GGA-PBE run on CrCaF4 (#109) finished: formation energy = -3.02 eV/atom
r2SCAN meta-GGA run on Li2BC (#156) finished: theoretical band gap = 0.00 eV
r2SCAN meta-GGA run on TcScLaBaO6 (#146) finished: volume = 13.3 Å³/atom
r2SCAN meta-GGA run on AlAsO4 (#109) finished: volume = 9.0 Å³/atom [measured: AlAsO4 (P3121): volume 13.61 Å³/atom (173 K, diffraction)]
r2SCAN meta-GGA run on CdHgO2 (#12) finished: shear modulus = 14 GPa, Young's modulus = 39 GPa
r2SCAN meta-GGA run on Li4OsO5 (I4/m) finished: largest atomic moment = 0.74 μB, magnetisation = 0.00 T
r2SCAN meta-GGA run on Ir2Rh3Mn3 (#65) finished: formation energy = -0.30 eV/atom
r2SCAN+rVV10 run on CuBiS2 (#62) finished: shear modulus = 27 GPa, Young's modulus = 70 GPa
r2SCAN meta-GGA run on FeMn4Sb4 (#44) finished: density = 7.09 g/cm³, cohesive energy = 3.20 eV/atom, states at Fermi level = 0.455 per eV per atom
r2SCAN meta-GGA run on USiO5 (#85) finished: shear modulus = 51 GPa, Young's modulus = 116 GPa
r2SCAN meta-GGA run on NbTiSi (#127) finished: magnetic moment = 0.00 μB/atom
r2SCAN meta-GGA run on Al5Ni2Ti (#123) finished: magnetic moment = 0.00 μB/atom
r2SCAN meta-GGA run on Ba2AlSi3 (P6/mmm) finished: formation energy = -0.45 eV/atom
HSE06 hybrid DFT run on HfMgF6 (#225) finished: theoretical band gap = 9.75 eV
r2SCAN+rVV10 run on trirutile-type MnSb2O6 finished: spin polarisation of a current along its best direction = 0.0 %, largest altermagnetic splitting = 0.00 eV, mean altermagnetic splitting = 0.000 eV, lead of the best altermagnetic order over the best other = -4.6 meV per magnetic atom
HSEsol run on AlCsI4 (#62) finished: formation energy = -1.14 eV/atom
HSE06 hybrid DFT run on Li3CuS2 (P3m1) finished: theoretical least direct gap = 2.46 eV
r2SCAN meta-GGA run on CrW8Nb (#160) finished: volume = 15.7 Å³/atom
r2SCAN+U run on MnO (P1) finished: largest atomic moment = 3.96 μB, magnetisation = 0.21 T, lead of parallel spins over the best other order = -150 meV per magnetic atom [measured: MnO (Fm-3m): ordered moment 5 μB (for Mn, neutron diffraction)]
r2SCAN+rVV10 run on La2NaCsO4 (#4) finished: theoretical least direct gap = 3.89 eV
r2SCAN meta-GGA run on PtU3P3 (#160) finished: largest atomic moment = 2.28 μB, magnetisation = 0.60 T, size of the spin polarisation at Fermi level = 56 %, lead of parallel spins over the best other order = 27 meV per magnetic atom
r2SCAN meta-GGA run on RbCsAt2 (#166) finished: magnetic moment = 0.00 μB/atom
HSE06 hybrid DFT run on LuHfTaO6 (C2/c) finished: theoretical band gap = 5.73 eV
r2SCAN meta-GGA run on Cs3Ca2Br4Cl3 (I4/mmm) finished: density = 3.31 g/cm³, energy above competing phases = 34 meV/atom, cohesive energy = 3.63 eV/atom